| formula | symmetry | system | experimental value | theory | remark | result |
|---|---|---|---|---|---|---|
| zinc blende aluminium nitride | - | - | AlN (F-43m): highest zone-centre phonon 646 cm⁻¹ (film, infrared spectroscopic ellipsometry) | PBEsol | without LO-TO splitting | maximum zone-center phonon frequency (no LO-TO splitting) 652 cm⁻¹ |
| Nb2 O9 Pb4 | P-3m1 | under 8 GPa | - | SCAN | - | calculated VBM–CBM gap 2.02 eV |